Calculated properties

At the AM05 level, tetragonal RbSr$_{3}$AsSe$_{2}$ (space group P4/mmm, No. 123) shows an average volume per atom of 36.4 Å³/atom.

According to PBEsol, C11b TaNi$_{2}$ (pressurized to 15 GPa) has an average volume per atom of 12.1 Å³/atom. As measured, TaNi2 (I4/mmm) at ambient pressure has a volume of 13.11 Å³/atom (diffraction).